Compound, Space group, Case, Theory, Result, measured
BaNiO3-type BaTiSe3, -, [0001] axis strained uniaxially by +2%, SCAN, "near-Fermi-level density of states (DOS, window half-width ≈ 0.2 eV) 0.232 states/eV per atom", -
gamma-Si3N4, "Fd-3m, No. 227", [110] axis strained uniaxially by +0.8%, r2SCAN, theoretical band gap 3.88 eV, "unstrained Si3N4 (cubic spinel, Fd-3m): band gap 4.8 eV (powder, soft X-ray absorption and emission spectroscopy)"
CaGeTe2, "P4/mmm, No. 123", -, r2SCAN+SOC, hole effective mass m_h* harmonically averaged over directions 0.079 m_e, -
AgPbSeF, "P4/nmm, No. 129", -, PET-OMAD-S (machine-learned potential), atomic volume 19.5 Å³ per atom, -